Calculated properties

Within hybrid DFT (HSE06), fluorite CaF2 is found to have an elastic constant C33 of 165 GPa, an elastic constant C44 of 32.4 GPa and an elastic constant C66 of 32.4 GPa. When it is measured, the C44 is 32.51 GPa (300 K, ultrasonic pulse-echo) and the C66 is 33.8 GPa (fluorite, single crystal).
rutile MnF2 was studied in revTPSS, where its elastic constant C33 equals 155 GPa, its elastic constant C44 equals 24.7 GPa and its elastic constant C66 equals 65.2 GPa. In the lab, it shows a C33 of 165.3 GPa (295 K, average of earlier room-temperature measurements), a C44 of 31.85 GPa (rutile, single crystal, 300 K, ultrasonic velocity) and a C66 of 74.42 GPa (single crystal, 200 K, ultrasonic velocity).
Within optB88-vdW, hexagonal Ti5Si3 is found to have an elastic constant C33 of 263 GPa, an elastic constant C44 of 87.5 GPa and an elastic constant C66 of 80.9 GPa. As measured, it has a C33 of 268 GPa (hexagonal Ti5Si3, 298 K), a C44 of 93 GPa (hexagonal Ti5Si3, 298 K) and a C66 of 89.3 GPa (single crystal, rectangular parallelepiped resonance).
LiGdF4 in I41/a was studied in AM05, where its elastic constant C33 equals 147 GPa, its elastic constant C44 equals 35.6 GPa and its elastic constant C66 equals 22.9 GPa.
rock-salt TiC in Fm-3m was studied in HSEsol, where its elastic constant C33 equals 587 GPa, its elastic constant C44 equals 208 GPa and its elastic constant C66 equals 208 GPa. As measured, it has a C44 of 175 GPa.
Within RPBE, forsterite (Mg2SiO4) in Pnma is found to have an elastic constant C33 of 280 GPa, an elastic constant C44 of 68.5 GPa and an elastic constant C66 of 53.5 GPa.
Within HSEsol, beta-GaS is found to have an elastic constant C33 of 10.1 GPa, an elastic constant C44 of 3.7 GPa and an elastic constant C66 of 45.2 GPa. Experiment gives it a C33 of 38 GPa (Brillouin scattering by Polian et al.), a C44 of 13.3 GPa (β, neutron scattering) and a C66 of 44.3 GPa (Brillouin scattering by Polian et al.).
MnB4 in P21/c was studied in rev-vdW-DF2, where its elastic constant C33 equals 534 GPa, its elastic constant C44 equals 235 GPa and its elastic constant C66 equals 230 GPa.